Simulation summary

At the HSE06 level, Y₂TeSeF₂ in C2/m, No. 12 (-0.5% biaxial strain in the (010) plane) shows a calculated smallest valence-to-conduction band gap at the same k-point of 1.746 eV. At the PBEsol level, RbCsH₄N₂ in Pm, No. 6 (-3% biaxial strain in the (001) plane) shows a lowest Γ-point phonon frequency excluding acoustic modes (imaginary reported as negative) of 44.63 cm⁻¹, an average ε∞ of 3.030 and a long-wavelength index of refraction (isotropic average) of 1.741. According to r²SCAN+SOC, TiHf₂In in P4/mmm, No. 123 has an E_f of -0.14 eV/atom. At the vdW-DF3-opt1 level, SnPb₃S₄ in P4/mmm, No. 123 shows a mean atomic volume of 25.4 Å³/atom. At the r²SCAN level, Al₄In₂P₃Sb₃ in P3m1, No. 156 shows a lowest Γ-point phonon frequency excluding acoustic modes (imaginary reported as negative) of 34.79 cm⁻¹. According to r²SCAN, HfRb₂IBr₅ in I4mm, No. 107 has an E_f of -1.92 eV/atom. At the SOGGA level, Ir₃Ru₃W₂ in P6̄m2, No. 187 shows an E_f of -0.28 eV/atom. At the r²SCAN level, Al₆P₅As in P3m1, No. 156 (at 1 GPa) shows a change in cell volume of -1.099 %. At the HSE06 level, K₃Rb₃OSe₂ in Fmm2, No. 42 shows a calculated energy gap of 2.15 eV. According to HSE06, Al₃CuNbTa in R3m, No. 160 (-1% uniaxial strain along [1-100]) has an E_strain of 1.546 meV/atom and a σ (uniaxial, tension positive) of -3.156 GPa. At the vdW-DF-C09 level, rock-salt InP in Fm-3m (+0.5% biaxial strain in the (110) plane) shows a mean atomic volume of 21.0 Å³/atom. As measured, unstrained InP (F-43m) has a volume of 25.27 Å³/atom (diffraction). According to HSE06, CuCo₂Nb₃ in P3̄m1, No. 164 (+1% uniaxial strain along [11-20]) has a calculated energy gap of 0.00 eV. According to LDA, MgCaS₂ in Cmcm, No. 63 has an average ε∞ of 5.109 and a long-wavelength index of refraction (isotropic average) of 2.260. According to r²SCAN, Cu₂Ta₃ in I4/mmm, No. 139 has an electrical resistivity at 300 K of 23.7 uOhm cm. At the r²SCAN level, CuAl2-type In₂Ag (remark: without LO-TO splitting) shows an ω_max(Γ) of 162 cm⁻¹. According to PET-OMAD-S (machine-learned potential), Sc₂Te in I4/mmm, No. 139 has a lowest Γ-point phonon frequency excluding acoustic modes (imaginary reported as negative) of 78.20 cm⁻¹. At the DD-PBE0 level, K4Br2IClF4 in Amm2 shows a calculated energy gap of 4.98 eV. According to r²SCAN, Cu2MoBr6 in R-3 (remark: doubtful: the run may have ended in a false, metastable or unconverged electronic or spin state) has a density of states within about 0.2 eV of the Fermi energy of 1.144 states/eV per atom, a near-EF spin polarization of -43.34 % and a maximum spin magnetic moment on a single atom of 2.328 Bohr magnetons. At the HSE06 level, BeHgCdTe3 in Imm2 (on the lattice of BeHgZnTe3) shows a calculated energy gap of 1.63 eV. At the HSE06 level, Na2HfSeO6 in R-3 (on the lattice of Na2HfTeO6) shows a mean nearest-neighbor separation of 1.997 Å and a mean Se-site bond distance (CN = 6) of 1.811 Å. At the PBEsol level, GaB₃N₄ in P4̄3m, No. 215 shows an average ε∞ of 4.994, a κl,avg (300 K) of 98.62 W m-1 K-1, a κl,avg (300 K, no isotope scattering) of 109.4 W m-1 K-1, a long-wavelength index of refraction (isotropic average) of 2.235 and a birefringence n∥ − n⊥ relative to the optic axis of 0.000. According to PBEsol, InScMg₂ in P4/mmm, No. 123 has a compression modulus of 56 GPa. At the LDA level, AlNiO₃ in R3̄, No. 148 (remark: doubtful: it includes the strain energy of another functional's geometry) shows an E_f of -2.10 eV/atom. According to HSE06, Sn₂Rh₃Ba in P6/mmm, No. 191 (remark: doubtful: it includes the strain energy of another functional's geometry) has an E_f of -0.73 eV/atom.